Calculated properties

HfSi3 [Cmcm, no. 63] by r2SCAN => ⟨γ⟩_Wulff 1.30 J m-2, surface area fraction of the dominant form on the equilibrium crystal shape 48 %, flatness of the crystal's equilibrium form 1.1, elongation of the Wulff polyhedron 1.1, Wadell sphericity of the Wulff polyhedron 0.94, 5 nm particle formation energy -0.144 eV/atom
Dy [Im-3m, no. 229], spin polarization neglected by r2SCAN => ρ 8.45 g/cm³, DOS at the Fermi level 2.195 per eV per atom [measured: Dy (β bcc, Im-3m): density 8.23 g/cm³ (1654 K)]
PoOI2 [P2_1/m, no. 11], (10-3) facet by r2SCAN+rVV10 (remark: perhaps lowered by a distortion) => E_surf 0.23 J m-2
CsSiN2H [C2/c, no. 15] by r2SCAN+rVV10 => average volume per atom 15.2 Å^3/atom
B2S2O9 [C2, no. 5] by r2SCAN+D4 => net magnetization 0.00 Bohr magnetons per atom
SnGaLiO4 [P4_122, no. 91] by r2SCAN+rVV10 => ρ 5.57 g/cm³, E_compound − E_competing phases 35 meV per atom, cohesive energy 4.88 eV/atom
Cu4RbS4 [P-3m1, no. 164] by PBE => average volume per atom 19.0 Å^3/atom
CdCl2 [C2/m] by r2SCAN+D4 => m*_DOS,e 0.42 m_e, closest approach in energy of the next band to the lowest conduction band in the vicinity of the CBM 1.65 eV, electron effective mass in the lightest direction 0.37 m_e, effective electron mass mn* in the direction of largest mass 0.53 m_e, interband spacing to the next-higher band at the electron band edge 1.83 eV, DOS effective mass md* for holes 17.36 m_e
chalcopyrite CdGeAs2 [I-42d], (110) surface by r2SCAN+rVV10 => semilocal electron affinity χ = E_vac − EC 4.62 eV, semilocal IP 4.96 eV
PdRu3Gd4 [Im-3m, no. 229] by r2SCAN => average volume per atom 20.4 Å^3/atom
tetragonal InTlSe2 [I4/mcm, no. 140] by r2SCAN+rVV10 => average volume per atom 27.9 Å^3/atom [measured: volume 27.77 Å³/atom (diffraction)]
GaZrTe [P4/nmm] by r2SCAN+rVV10 => average volume per atom 21.7 Å^3/atom
Nb4TlRb3N8 [P2_12_12_1, no. 19], niobium-site zirconium (ZrNb) by r2SCAN => acceptor-related photoluminescence bandwidth (room temperature) 0.43 eV
ScCuSe2 [P3m1, no. 156], neutral missing selenium atom (VSe), under selenium-rich conditions by r2SCAN => E_f 2.81 eV
LiSr2Cu3Se4 [P21/m], interstitial H by the study of a defect (r2SCAN+rVV10, against HSE06's band edges) => defect formation energy E_f (EF at midgap, most favorable chemical potentials) 1.86 eV, H⁺ interstitial formation energy at the valence band edge 1.54 eV
H|Si2|F with 10×10¹² electrons per cm² by Quantum ESPRESSO (PBE, charged gate) => gate bias (VG) 1.86 V, capacitance-equivalent SiO₂ thickness 1.68 nm
thallium-doped SnO with a dopant concentration of 10^17.5 cm⁻³, grown at 400 °C and anion share 1 by VASP (PBEsol with hybrid band edges) => log₁₀(p/cm⁻³) 17.48, acceptor ionization energy 0.0606 eV, supersaturation (μ − μ_sat) -0.230 eV
Si: silicon with 2 P added and 1 Si removed, structure 8bf4fe by our DFT code (PBEsol) => energy relative to the starting structure 0.05 eV
Lu3Y2Pt2Pb [I-42m] by r2SCAN => average volume per atom 25.1 Å^3/atom
Sr2TeI2 [P-3m1, no. 164] by rev-vdW-DF2 => net magnetization 0.00 Bohr magnetons per atom
Al2Ba [Imma, no. 74], interstitial hydrogen (H_i) by r2SCAN => H binding energy (one added atom) 0.37 eV, relaxation volume Ω_rel of an interstitial hydrogen atom 21.9 Å³, change in total cell magnetisation on addition of one hydrogen atom 0.00 μ_B
NV⁻ center in diamond under (+2, +2, −1)% strain by r2SCAN hyperfine tensor with core polarisation => isotropic part of the ¹³C hyperfine tensor at C1 135 MHz
TiPtBa2O6 [Fm-3m, no. 225] by r2SCAN => enthalpy of formation -2.56 eV/atom
Ir2CsP2 [I4/mmm, no. 139] by r2SCAN+rVV10 => ρ 8.73 g/cm³, E_compound − E_competing phases -116 meV per atom, cohesive energy 5.36 eV/atom, DOS at the Fermi level 0.22 per eV per atom